Computed values

crystal & symmetry & system & functional & result & measured \\
\hline
CdZn5S4Te2 & P3m1 & - & r²SCAN & lattice constant a 4.041 Å; lattice constant c 19.89 Å & - \\
InNiRhZr & F4̄3m, #216 & Cd_In defect, 1/8 substitution & r²SCAN & lattice constant a 6.387 Å; mean distance from the doped site to its 8 nearest neighbours 2.783 Å; change in volume per atom -0.172 % & - \\
AlCu₅Ni₂Pt₂ & C2, #5 & - & r²SCAN & lattice constant a 4.454 Å; lattice constant b 13.07 Å; lattice constant c 4.485 Å & - \\
ordered Hf₀.₂₅Zr₀.₅Ti₀.₂₅S₂ & P3̄m1, #164 & - & r2SCAN+D3(BJ) & lattice constant a 3.601 Å; lattice constant c 23.23 Å & - \\
Ru2AlSi & P4/mmm & - & r²SCAN & lattice constant a 2.934 Å; lattice constant c 5.907 Å; density 8.399 g/cm³; mean distance to the nearest neighbour 2.525 Å; shortest distance between two atoms 2.504 Å & - \\
spinel Cu₂GeO₄ & - & Al_Cu defect, 1/8 substitution & r²SCAN & lattice constant a 5.622 Å; lattice constant c 9.195 Å; mean distance from the doped site to its 4 nearest neighbours 1.873 Å; change in volume per atom -4.361 % & - \\
In4Ga2PAs5 & C2 & Pb substituting for In (next to 3 As and 1 P), 1 in 12 & r²SCAN & lattice constant a 5.935 Å; lattice constant b 17.96 Å; lattice constant c 5.941 Å; mean distance from the doped site to its 4 nearest neighbours 2.743 Å; change in volume per atom 1.455 % & - \\
AuCoIr₂La₆ & R3, #146 & Pt_Ir defect (next to 1 Co and 6 La), 1/6 substitution & r²SCAN & lattice constant a 7.248 Å; lattice constant c 20.20 Å; mean distance from the doped site to its 7 nearest neighbours 3.063 Å; change in volume per atom 0.884 % & - \\
MgCo2As2 & Fmmm & - & GGA-PBEsol & lattice constant a 5.562 Å; lattice constant b 5.577 Å; lattice constant c 9.524 Å; density 6.565 g/cm³; mean distance to the nearest neighbour 2.435 Å; mean distance from As to its 5 nearest neighbours 2.317 Å & - \\
In2Al2AsSb3 & Pm & Sn substituting for In (next to 4 Sb), 1 in 8 & r²SCAN & lattice constant a 7.176 Å; lattice constant b 4.410 Å; lattice constant c 7.714 Å; mean distance from the doped site to its 4 nearest neighbours 2.832 Å; change in volume per atom 0.783 % & - \\
InPd₂Sr & P6₃/mmc, #194 & - & r²SCAN & lattice constant a 4.619 Å; lattice constant c 10.28 Å & - \\
Sb₂Te₅ & C2/m, #12 & - & rVV10 & lattice constant a 15.16 Å; lattice constant b 4.260 Å; lattice constant c 9.079 Å; density 5.657 g/cm³; mean distance to the nearest neighbour 2.979 Å; β of the conventional cell 118.0 ° & - \\
CuRb₅Sb₂ & R3̄m, #166 & - & GGA-PBEsol & lattice constant a 6.127 Å; lattice constant c 28.55 Å & - \\
ordered PbS₀.₈Se₀.₂ & I4/m, #87 & - & r²SCAN & lattice constant a 9.513 Å; lattice constant c 6.017 Å; density 7.582 g/cm³; mean distance to the nearest neighbour 2.975 Å; shortest distance between two atoms 2.967 Å & - \\
alpha-N₅P₃ & C2/c, #15 & C_N defect (site 2 of 3), 1/20 substitution & HSE & lattice constant a 8.144 Å; lattice constant b 5.876 Å; lattice constant c 9.197 Å; mean distance from the doped site to its 2 nearest neighbours 1.657 Å; change in volume per atom 0.578 % & - \\
Al₅Mo & C2/c, #15 & Si_Mo defect, 1/6 substitution & r²SCAN & lattice constant a 8.483 Å; lattice constant b 4.895 Å; lattice constant c 9.263 Å; mean distance from the doped site to its 12 nearest neighbours 2.802 Å; change in volume per atom 0.688 % & - \\
AgIn₂NaTe₄ & I4̄, #82 & Cd_Ag defect, 1/4 substitution & r²SCAN & lattice constant a 6.788 Å; lattice constant c 12.78 Å; mean distance from the doped site to its 4 nearest neighbours 2.875 Å; change in volume per atom 1.726 % & - \\
CaRuGa2 & Pnma & - & r²SCAN & lattice constant a 7.373 Å; lattice constant b 6.803 Å; lattice constant c 5.997 Å; density 6.196 g/cm³; mean distance to the nearest neighbour 2.612 Å; shortest distance between two atoms 2.528 Å & - \\
Ga4AlP3Sb2 & Cm & - & r²SCAN & lattice constant a 13.44 Å; lattice constant b 4.047 Å; lattice constant c 9.895 Å & - \\
SbSc₂Te & R3m, #160 & - & r²SCAN & lattice constant a 4.092 Å; lattice constant c 21.41 Å & - \\
Fe2Al3Si & Fd-3m & - & r²SCAN & lattice constant a 10.66 Å & a = 10.806 Å (single crystal, single-crystal X-ray diffraction) \\
AlSZr₃ & Cmcm, #63 & - & r²SCAN & lattice constant a 3.532 Å; lattice constant b 12.12 Å; lattice constant c 9.424 Å & - \\
Ga₇Te₁₀ & R32, #155 & Mn_Ga defect (site 1 of 3), 1/14 substitution & r²SCAN & lattice constant a 14.65 Å; lattice constant c 18.02 Å; mean distance from the doped site to its 4 nearest neighbours 2.689 Å; change in volume per atom 0.697 % & - \\
Ba₂CuPtZn₆ & R3̄m, #166 & Ga_Zn defect, 1/18 substitution & r²SCAN & lattice constant a 6.628 Å; lattice constant c 17.25 Å; mean distance from the doped site to its 6 nearest neighbours 2.676 Å; change in volume per atom 0.051 % & - \\